We ran PBE on Ni2Hg3P10 (space group R3m) and found that its magnetization M is 0.00 μ_B/atom.

We ran PET-OMat-S (machine-learned potential) on Ba$_2$SnTiO$_6$ (space group #123) (+2% uniaxial strain parallel to [100]) and found that its cell volume per atom is 14.1 Å^3/atom.

When Cu$_4$InGa$_3$O$_8$ (space group #164) (+2% (10$\bar{1}$0) biaxial strain, out-of-plane dimension fixed) is calculated with PBEsol, the ⟨d$_{NN}$⟩ is 1.920 Å, the shortest O–neighbor distance in the first coordination shell is 1.871 Å and the longest center-to-vertex distance in the O coordination polyhedron is 2.055 Å.

When InAl2BP4 (space group R3m) (on the lattice of InAl2BAs4) is calculated with HSE06, the calculated E$_g$ is 0.87 eV.

When D019 Ti$_3$Ga (space group #194) is calculated with PET-OMat-S (machine-learned potential), the cell volume per atom is 16.4 Å^3/atom. As measured, it has a volume of 16.54 Å³/atom (diffraction).

We ran PBE on SbNiO$_3$ (space group #146) and found that its magnetization M is 0.00 μ_B/atom.

When Al$_5$PAs$_4$ (space group #160) (+3% isotropic strain within the (0001) plane) is calculated with PET-OMAD-S (machine-learned potential), the cell volume per atom is 23.4 Å^3/atom.

When As5P3O12 (space group P1) is calculated with HSE06@PBE, the calculated E$_g$ is 4.20 eV.

When AuSbTe$_2$ (space group #160) (-3% isotropic strain within the (11$\bar{2}$0) plane) is calculated with PET-OMAD-S (machine-learned potential), the cell volume per atom is 25.7 Å^3/atom.

We ran PBEsol on Lu$_2$YSc$_3$O$_9$ (space group #156) (+3% isotropic strain within the (0001) plane) and found that its cell volume per atom is 12.1 Å^3/atom.

When alpha-MgSO$_4$ (-0.5% isotropic strain within the (001) plane) is calculated with PET-MAD-S 1.6 (machine-learned potential), the cell volume per atom is 11.0 Å^3/atom. In the lab, unstrained MgSO4 (Cmcm) shows a volume of 10.96 Å³/atom (4 K, diffraction).

When AuSn$_2$ (space group #139) (-3.6% (001) biaxial strain, out-of-plane dimension fixed) is calculated with PBE, the mean density of states in a window of roughly ±0.2 eV centred on E$_F$ is 0.340 states/eV per atom, the Fermi-surface average of v$_F$ is 9.947 10⁵ m/s, the strain energy is 27.44 meV atom⁻¹ and the ⟨σ$_∥$⟩ (tension positive) is -5.393 GPa.

When ZrTaNb$_2$N$_4$ (space group #187) (+3% uniaxial strain parallel to [0001]) is calculated with r2SCAN+rVV10, the mean density of states in a window of roughly ±0.2 eV centred on E$_F$ is 0.220 states/eV per atom.

When ScTaPt$_2$Ga$_2$ (space group #26) is calculated with LDA, the mean density of states in a window of roughly ±0.4 eV centred on E$_F$ is 0.638 states/eV per atom.

We ran SevenNet-l3i5 (machine-learned potential) on MgCdZnTe$_3$ (space group #156) (-0.5% isotropic strain within the (0001) plane) and found that its strain energy is 0.370 meV atom⁻¹ and its ⟨σ$_∥$⟩ (tension positive) is -0.353 GPa.

When RuCo$_3$Si$_8$ (space group #166) (under 2.5 GPa pressure) is calculated with r2SCAN, the cell volume per atom is 12.9 Å^3/atom.

We ran PBE on Ta$_2$Ir$_3$Pt$_3$B$_2$ (space group #99) and found that its mass per unit volume is 17.07 g/cm³, its ⟨d$_{NN}$⟩ is 2.221 Å, its a-axis lattice constant is 3.890 Å, its cell length c is 9.935 Å and its d$_{avg}$ (Ta site to first-shell neighbours) is 2.975 Å.

We ran PBEsol on ZnCr$_2$O$_4$ (space group #141) (+0.75% isotropic strain within the (001) plane) and found that its cell volume per atom is 10.2 Å^3/atom. In the lab, unstrained ZnCr2O4 (Fd-3m) shows a volume of 10.32 Å³/atom (298 K, diffraction).

When BaSrTi$_2$O$_6$ (space group #225) (under 20 GPa pressure) is calculated with LDA (remark: doubtful), the hole eff. mass (directional harmonic avg.) is 1.035 m_0.

We ran r2SCAN on Sn$_3$Ge$_3$N$_8$ (space group #5) (-0.5% uniaxial strain parallel to [100]) and found that its longest center-to-vertex distance in the Sn coordination polyhedron is 2.074 Å and its mean transverse strain ε$_{trans}$ is 0.124 %.

We ran PET-OMat-S (machine-learned potential) on AuScTe2 (space group R3m) and found that its B$_0$ is 13 GPa.

When Mn$_3$Fe$_3$Sn$_2$ (space group #187) is calculated with MACE-MPA-0 (machine-learned potential), the modulus of rigidity (Hill average) is 43.75 GPa, the polycrystalline Young's modulus (Hill) is 109.4 GPa, the c$_{11}$ is 149.6 GPa, the c$_{12}$ is 63.59 GPa, the c$_{13}$ is 28.99 GPa and the c$_{33}$ is 125.4 GPa.

When L12-ordered Au$_3$Cu (+1% isotropic strain within the (001) plane) is calculated with PBEsol (remark: doubtful), the mean density of states in a window of roughly ±0.2 eV centred on E$_F$ is 0.263 states/eV per atom.

When L12 Ag$_3$In (+1% isotropic strain within the (110) plane) is calculated with PBEsol, the mass per unit volume is 10.16 g/cm³, the ⟨d$_{NN}$⟩ is 2.901 Å, the shortest Ag–neighbor distance in the first coordination shell is 2.901 Å, the longest center-to-vertex distance in the Ag coordination polyhedron is 2.955 Å and the strain component in the direction normal to (110) is -0.853 %.

When Mg3ZnO4 (space group R-3m) (-1% uniaxial strain along [11-20]) is calculated with PBE+D3(BJ), the strain energy is 0.917 meV atom⁻¹ and the uniaxial stress (tension positive) is -2.916 GPa.

When Si$_3$GeO$_8$ (space group #47) is calculated with PBEsol, the cell volume per atom is 8.3 Å^3/atom.

We ran revPBE+SOC on fluorite-type PtAl2 (space group Fm-3m) and found that its mean density of states in a window of roughly ±0.2 eV centred on E$_F$ is 0.395 states/eV per atom and its Fermi-surface average of v$_F$ is 9.483 10⁵ m/s.

When Al$_2$Cu (space group #139) (+1% uniaxial strain parallel to [100]) is calculated with PBEsol (remark: doubtful), the strain energy is 0.578 meV atom⁻¹.

We ran PBEsol on BaSrF$_4$ (space group #129) (+0.5% isotropic strain within the (001) plane) and found that its cell volume per atom is 17.7 Å^3/atom.

We ran PBE on Co3NiSi8 (space group C2/m) and found that its mean density of states in a window of roughly ±0.4 eV centred on E$_F$ is 0.266 states/eV per atom.

We ran PBE+D3(BJ) on CrO$_3$ (space group #40) (+0.8% isotropic strain within the (010) plane) and found that its cell volume per atom is 14.7 Å^3/atom. Experimentally, unstrained CrO3 (Ama2) has a volume of 14.71 Å³/atom (diffraction).

When Pb$_2$SeTe (space group #123) is calculated with PET-OMAD-S (machine-learned potential) (remark: without LO-TO splitting), the ω$_{max}$(Γ) is 83 cm^-1.